- monoclinic InGa5PAs5 in Cm, No. 8, -1.5% (010) biaxial strain: GFN1-xTB (tight binding) V/N 23.5 Å^3/atom
- orthorhombic Ge2SnS2Te in Imm2, No. 44: DFT (PBEsol) V/N 23.2 Å^3/atom
- alpha-PtO2 in P-3m1: rVV10 V/N 11.9 Å^3/atom
- FePtPdNi in Pmmm: DFT (PBE) V/N 13.7 Å^3/atom
- cubic AgMoO3 in Pm-3m, No. 221: SevenNet-l3i5 (machine-learned potential) V/N 12.6 Å^3/atom
- GeSiO4 in Imm2: SevenNet-0+D3(BJ) (machine-learned potential) V/N 8.7 Å^3/atom
- tetragonal AsSb in P4/mmm, No. 123: r2SCAN+rVV10 V/N 24.6 Å^3/atom [experimental value: AsSb (R-3m): volume = 25.35 Å³/atom (diffraction)]
- trigonal PbHg2SnO5 in P3m1, No. 156: r2SCAN+D3(BJ) V/N 15.7 Å^3/atom
- orthorhombic AlB3N4 in Pmm2, No. 25, at a pressure of 4.5 GPa: GFN1-xTB (tight binding) V/N 9.6 Å^3/atom
- monoclinic WSnS4 in P2/m, No. 10: PBE+D3(BJ) V/N 20.5 Å^3/atom
- rhombohedral Sr3WO6 in R-3, No. 148: PET-MAD-S 1.6+D3(BJ) (machine-learned potential) V/N 15.8 Å^3/atom
- monoclinic In3Sn in C2/m, No. 12: DFT (PBEsol) V/N 25.9 Å^3/atom
- rhombohedral Mg3Zn2O5 in R-3m, No. 166: PET-OMAD-S+D3(BJ) (machine-learned potential) V/N 9.3 Å^3/atom
- rhombohedral Ni3Cu3Sn2 in R3m, No. 160: PET-OMat-S (machine-learned potential) V/N 13.6 Å^3/atom
- D03 Fe3Si: RPBE V/N 11.4 Å^3/atom [experimental value: volume = 11.34 Å³/atom (diffraction)]
- face-centered cubic Cu: DFT (PBE) V/N 12.0 Å^3/atom [experimental value: volume = 11.50 Å³/atom (diffraction)]
- rhombohedral MgNiFe4O8 in R3m, No. 160, -0.8% (0001) biaxial strain: r2SCAN meta-GGA (remark: not the ground state) V/N 10.6 Å^3/atom
- tetragonal ZrTi3Se8 in P-4m2, No. 115, +2% (100) biaxial strain: MACE-MPA-0 (machine-learned potential) V/N 25.4 Å^3/atom
- tetragonal In4NPAs2 in I-4, No. 82: MACE-MPA-0+D3(BJ) (machine-learned potential) V/N 23.8 Å^3/atom
- hexagonal TaMoS4 in P-6m2, No. 187, +1% (0001) biaxial strain: PBE+D3(BJ) V/N 18.3 Å^3/atom
- tetragonal LaSn2NbO6 in P4/mmm, No. 123: DFT (PBE) V/N 16.4 Å^3/atom
- TlIn3As4 in P3m1: DFT (PBEsol) V/N 28.7 Å^3/atom
- cubic Ge2ZrTiO6 in Fm-3m, No. 225: r2SCAN meta-GGA V/N 12.6 Å^3/atom
- tetragonal VHfCN in P4/mmm, No. 123: MS2 V/N 10.5 Å^3/atom
- tetragonal YNbO4 in P-4m2, No. 115, at a pressure of 5 GPa: PET-OMAD-S (machine-learned potential) V/N 11.0 Å^3/atom [experimental value: YNbO4 (C2/c) at ambient pressure: volume = 12.22 Å³/atom (diffraction)]
- MgZnO2 in P-4m2, +1.2% biaxial strain in the (100) plane: RPBE V/N 12.8 Å^3/atom
- monoclinic NbVO5 in Cm, No. 8, at a pressure of 4 GPa: DFT (PBE) V/N 13.2 Å^3/atom
- alpha-quartz GeO2 in P3_221, No. 154, +1.5% (11-20) biaxial strain: CHGNet 0.3.0 (machine-learned potential) V/N 14.6 Å^3/atom [experimental value: unstrained GeO2 (P3221): volume = 13.53 Å³/atom (diffraction)]
- Ti2SiGe in C2/m, -3.6% biaxial strain in the (010) plane: DFT (PBEsol) V/N 14.4 Å^3/atom
- WMo3N4 in P-3m1, +2% biaxial strain in the (0001) plane: DFT (PBE) V/N 10.4 Å^3/atom
- RhCo in Pm-3m: DFT (PBE) V/N 13.1 Å^3/atom
- wurtzite SiC: GFN1-xTB (tight binding) V/N 11.3 Å^3/atom [experimental value: volume = 10.34 Å³/atom (diffraction)]